PrBC in I4mm
functional: DFT-PBEsol
calculated band gap: 0.0 eV

Hf4Al2CN in P-3m1
functional: DFT-PBEsol
electronic density of states near the Fermi level (within about 0.2 eV): 0.360 states/eV per atom

cubic sodium bismuthide
functional: DFT-PBEsol
remark: without LO-TO splitting
highest Γ-point phonon frequency: 152 cm-1

gallium phosphide, +2% [110] uniaxial strain, lateral dimensions fixed
functional: PW91
remark: doubtful
average electron effective mass: 0.19 m₀
expt.: GaP (F-43m): electron mass = 0.25 m_e (n-type, cyclotron mass, B along [100], pulsed-field cyclotron resonance)

wurtzite AlAs in P63mc
functional: revTPSS
calculated band gap: 1.8 eV
expt.: AlAs (F-43m): band gap = 2.16 eV

Nb5N6 in P63/mcm, (11-20) biaxial strain, ε = -1%
functional: DFT-r2SCAN
a-axis length: 5.179 Å
unit-cell parameter c: 10.30 Å
D_calc: 7.551 g/cm^3
avg. NN distance r_NN: 2.133 Å
minimum first-shell distance around Nb: 2.116 Å
maximum first-shell Nb–neighbour separation r_max: 2.195 Å
expt.: unstrained Nb5N6 (P63/mcm): a = 5.193, c = 10.38 Å (diffraction)

Ga2SeS, sheet, +1% in-plane biaxial strain
functional: DFT-r2SCAN
remark: doubtful
IP: 6.1 eV

Cd3HgS4 in P3m1
functional: DFT-PBEsol
remark: without LO-TO splitting
highest Γ-point phonon frequency: 294 cm-1

NaCl-type cesium bromide
functional: PBE+D4+SOC
calculated band gap: 4.3 eV
expt.: CsBr (Pm-3m): band gap = 7.3 eV

VReTe4 in P-6m2, 0.5 GPa
functional: rVV10
net magnetic moment μ: 0.2 μB/atom

KLaHfO4 in P4/nmm
functional: MACE-MPA-0 (machine-learned potential)
average volume per atom: 16 Å^3/atom

platinum disulfide, sheet
functional: DFT-HSE06
calculated band gap: 2.6 eV

Pb2SnNb3O9 in P-3m1, +2% [11-20] uniaxial strain, lateral dimensions fixed
functional: vdW-DF-cx
electronic density of states near the Fermi level (within about 0.4 eV): 0.356 states/eV per atom

Y2AlBN4 in Cm, 10 GPa
functional: DFT-PBE
average electron effective mass: 0.43 m₀

Ru2IrNiSi8 in P2/m
functional: DFT-r2SCAN
D_calc: 6.471 g/cm^3
avg. NN distance r_NN: 2.374 Å
a-axis length: 6.820 Å
unit-cell edge length b: 3.912 Å
unit-cell parameter c: 6.912 Å
interaxial angle β in the conventional cell: 109.4 °

BaBiS2F in P4/nmm, on the lattice of SrBiS2F
functional: PBE+D3(BJ)
remark: without LO-TO splitting
highest Γ-point phonon frequency: 388 cm-1

IrCo3Si4 in R3, +1.5% shear strain between [0001] and [1-100]
functional: DFT-r2SCAN
elastic strain energy: 0.831 meV per atom
stress in shear: 1.600 GPa

RuCo2Si6 in P-3m1
functional: PET-OMat-S (machine-learned potential)
heat of formation: -0.4 eV/atom

CsPbI2Br perovskite in P4/mmm
functional: revPBE+D3(BJ)
calculated band gap: 1.3 eV

HfZrS3O in Immm, Imm2 order with 57% unlike pairs
functional: DFT-PBE
hole conductivity effective mass (directional harmonic mean): 0.382 m₀
total energy with respect to the Amm2-ordered phase: 100.3 meV per atom

Zr2Co2AsSb in R3m
functional: DFT-PBEsol
average electron effective mass: 1.99 m₀

HfCd2 in Fd-3m
functional: DFT-PBEsol
electronic density of states near the Fermi level (within about 0.2 eV): 1.242 states/eV per atom
isotropic shear modulus μ (Hill approximation): 50.00 GPa
E_Hill: 129.7 GPa
elastic stiffness constant C11: 170.2 GPa
elastic stiffness constant C12: 74.37 GPa
elastic stiffness constant C44: 51.45 GPa

KAgO in P63/mmc
functional: DFT-PBEsol
heat of formation: -0.5 eV/atom

Nb2O5 in Pmmn
functional: LAK
average volume per atom: 15 Å^3/atom
expt.: Nb2O5 (C2/c): volume = 11.91 Å³/atom (diffraction)

B2 HfRu in Pm-3m
functional: DFT-PBEsol
average volume per atom: 17 Å^3/atom
expt.: volume = 16.77 Å³/atom (diffraction)

Ge3Si3N8 in R3
functional: DFT-r2SCAN
calculated minimum direct band gap: 3.869 eV

vanadium diboride in P6/mmm, in the unit cell of TaB2
functional: DFT-r2SCAN
elastic stiffness constant C13: 32.10 GPa
elastic stiffness constant C33: 231.8 GPa
elastic stiffness constant C44: 109.5 GPa
Voigt-Reuss-Hill Poisson ratio ν_VRH: 0.117
longitudinal acoustic velocity (polycrystalline average): 8.809 km s⁻¹
speed of sound (shear waves, polycrystal): 5.800 km s⁻¹

Cd in Fm-3m
functional: AM05
remark: doubtful
average Fermi velocity: 14.47 10⁵ m/s

CdHgZnS3 in P3m1, (0001) biaxial strain, ε = -1%
functional: PET-MAD-S 1.6 (machine-learned potential)
elastic strain energy: 1.442 meV per atom
mean in-plane stress (negative in compression): -0.984 GPa

Pt4SiGe3 in Pm, -1% biaxial strain in the (100) plane
functional: DFT-PBE
electronic density of states near the Fermi level (within about 0.2 eV): 0.234 states/eV per atom

Mn3FeSi4 in R3, sheared by +4.5% between the [1-100] and [0001] axes
functional: DFT (LDA)
electronic density of states near the Fermi level (within about 0.2 eV): 0.771 states/eV per atom
electron spin polarization in an energy window around E_F: -38.32 %
largest local magnetic moment (spin contribution): 1.034 μ_B

Sc2AlN3 in C2/c
functional: DFT-PBEsol
hole conductivity effective mass (directional harmonic mean): 0.400 m₀